First-principles data

* wurtzite GaN [No. 186]: evGW0@r2SCAN theoretical smallest direct gap 3.464 eV; vs expt.: band gap 3.4 eV (hexagonal)
* Al₄SiC₄ [No. 186], uniaxial strain ∥ [112̄0]: +2.25%: TASK theoretical smallest direct gap 2.442 eV; vs expt.: unstrained Al4SiC4 (hexagonal wurtzite-type Al4SiC4, P63mc): smallest direct gap 3.2 eV (phase modulated spectroscopic ellipsometry)
* Sr₂PbS₃ [No. 164]: HISS theoretical smallest direct gap 3.080 eV
* AlB₂P₂As [No. 119], biaxially strained by -1% in the (001) plane: SCAN theoretical smallest direct gap 1.019 eV
* Lu₂BiAsO₈ [No. 5], biaxially strained by +2.4% in the (001) plane: PBEsol (remark: doubtful: the cells may differ in a second way, such as a distortion that only some of them made, so their differences needn't come from the stated change) theoretical smallest direct gap 1.285 eV
* CsCd₄P₂As [No. 123]: HSE06 theoretical smallest direct gap 1.111 eV, hole mass (harmonic mean over directions) 0.301 m_e
* NaZnSeH [No. 166]: M06-SX theoretical smallest direct gap 3.666 eV
* MgPb2SSe2 [Cmc21], on the lattice of MgHg2SSe2: r2SCAN theoretical smallest direct gap 0.758 eV